{"formula": "Fe2Ga", "sg": "P-3m1, No. 164", "xc": "r2SCAN meta-GGA", "longitudinal sound speed in the polycrystalline material [km/s]": 5.568, "transverse sound velocity v_t of the polycrystalline aggregate [km/s]": 2.928, "Debye characteristic temperature from elastic data [K]": 421.3}
{"formula": "Ta6W5Nb", "sg": "Immm, No. 71", "xc": "HSE06 hybrid DFT", "mean atomic volume [Å³/atom]": 16.9}
{"formula": "rock-salt YSe", "xc": "SCAN", "mean atomic volume [Å³/atom]": 23.8, "measured": "volume 23.76 Å³/atom (diffraction)"}
{"formula": "FeCo2Sn", "sg": "P4/mmm, No. 123", "case": "+0.8% biaxial strain parallel to (001)", "xc": "DFT-LDA", "magnetization M [Bohr magnetons per atom]": 1.29, "measured": "FeCo2Sn (Fm-3m): saturation moment per atom 1.295 μB (film, 5 K, magnetometry)"}
{"formula": "PtNi3Si4", "sg": "Cmc21", "case": "+2.25% shear strain between [100] and [010]", "xc": "PET-OMAD-S (machine-learned potential)", "strain energy per atom [meV per atom]": 2.020, "shear component of the stress tensor [GPa]": 2.287}
{"formula": "hcp Cu", "case": "+1.5% biaxial strain parallel to (0001)", "xc": "ADP (force field)", "remark": "without LO-TO splitting", "highest Γ-point phonon frequency [cm-1]": 265}
{"formula": "CdHfN2", "sg": "I41/amd, No. 141", "xc": "RS-DDH", "computed direct band gap [eV]": 2.378, "median photon energy hν for optical transitions [eV]": 5.773}
{"formula": "RuCuZn2", "sg": "P4/mmm, No. 123", "xc": "r2SCAN meta-GGA", "density of states N(E) averaged over approximately E_F ± 0.2 eV [states/eV per atom]": 0.364, "mean magnitude of the group velocity on the Fermi surface [10⁵ m/s]": 4.874}
{"formula": "Be4Mg2SeTe5", "sg": "Cm, No. 8", "case": "pressure: 1 GPa", "xc": "r2SCAN meta-GGA", "mean atomic volume [Å³/atom]": 24.6}
{"formula": "TaNbMn2Ni4", "sg": "P4/mmm, No. 123", "case": "+1% uniaxial deformation along [001]", "xc": "optB86b-vdW", "density of states N(E) averaged over approximately E_F ± 0.2 eV [states/eV per atom]": 0.754, "degree of spin polarisation around E_F [%]": -35.98, "maximum local spin moment [μ_B]": 2.238}
{"formula": "MgTiCuGa", "sg": "Pmmm, No. 47", "xc": "r2SCAN meta-GGA", "density of states N(E) averaged over approximately E_F ± 0.2 eV [states/eV per atom]": 0.535, "mean magnitude of the group velocity on the Fermi surface [10⁵ m/s]": 4.120, "polycrystalline shear modulus in the Voigt-Reuss-Hill approximation [GPa]": 43.85, "Hill-averaged Young's modulus [GPa]": 115.1, "Hill-averaged Poisson ratio": 0.312, "longitudinal sound speed in the polycrystalline material [km/s]": 5.398}
{"formula": "La2PdZnP2O2", "sg": "P-4m2", "xc": "DFT (PBEsol)", "formation energy from the elements [eV per atom]": -1.93}
{"formula": "ScSi2", "sg": "Fm-3m, No. 225", "xc": "sX-LDA", "density of states N(E) averaged over approximately E_F ± 0.2 eV [states/eV per atom]": 0.428, "mean magnitude of the group velocity on the Fermi surface [10⁵ m/s]": 8.478}
{"formula": "AcCuTeO6", "sg": "P312, No. 149", "xc": "r2SCAN meta-GGA", "mean atomic volume [Å³/atom]": 13.9}
{"formula": "Zn3InAlSe6", "sg": "R3, No. 146", "case": "-1.5% biaxial strain parallel to (0001)", "xc": "r2SCAN meta-GGA", "computed direct band gap [eV]": 1.940}
{"formula": "MoMn3Pd12", "sg": "P4/mmm, No. 123", "xc": "DFT (PBEsol)", "magnetization M [Bohr magnetons per atom]": 0.85}